Calculated properties

CuFeSe<sub>2</sub> [P-42m] by HISS → computed widest gap near the Fermi level 1.541 eV, computed gap between filled and empty levels 1.541 eV, largest spin moment on one atom 3.802 μB
Hf2PdSi2 [Immm], As substituting for Si, 1 in 16 by r2SCAN+SOC → substitution energy 0.17 eV
Cu<sub>5</sub>Ni(11-20) slab [P-3m1], 3.8 Å film by PBEsol+DMFT → largest lasting moment of a d shell in the paramagnet 0.609 μB, largest instantaneous moment of a d shell 1.023 μB, mass enhancement of the quasiparticles 2.019
Mg<sub>6</sub>O<sub>8</sub>Ti [Fm-3m], Ga-for-Mg substitution, 1 in 24 by MS-B86bl → computed widest gap near the Fermi level 3.809 eV, computed gap between filled and empty levels 0.000 eV
AgCuSr, (11-20) slab, about 11 Å thick, with Au for the outermost Ag by v2-sregTM (remark: doubtful) → density of states within about 0.2 eV of the Fermi level 0.422 states/eV per atom
BaPtZn [P63/mmc] by optPBE-vdW (remark: doubtful: it includes the strain energy of another functional's geometry) → formation energy -0.76 eV/atom
zircon-type ScVO4 [I41/amd] by PBE0 → computed widest gap near the Fermi level 4.924 eV, computed gap between filled and empty levels 4.924 eV; vs measured: optical gap = 3.49 eV (77 K, lowest band of the luminescence excitation spectrum)
InO<sub>4</sub>Ta [I4<sub>1</sub>md] by r²SCAN → lattice constant a 6.793 Å, lattice constant c 6.442 Å
Al<sub>8</sub>C<sub>3</sub>N<sub>4</sub> [R-3m], F-for-N substitution (site 2 of 2), 1 in 12 by GGA-PBEsol → density of states within about 0.4 eV of the Fermi level 0.092 states/eV per atom
Y3Zn2Ga [P4/mmm], (110) surface, 9.9 Å film by r²SCAN → density of states within about 0.2 eV of the Fermi level 0.971 states/eV per atom
PtS<sub>8</sub>Sn<sub>3</sub> [R-3m], 2D sheet, 2 layers by r2SCAN+D3(BJ) → cleavage energy 0.31 J/m2
FeMnNi<sub>4</sub>Pd<sub>2</sub> [Pm] by r²SCAN → density of states within about 0.4 eV of the Fermi level 0.518 states/eV per atom, spin polarisation near the Fermi level -46.99 %, largest spin moment on one atom 3.911 μB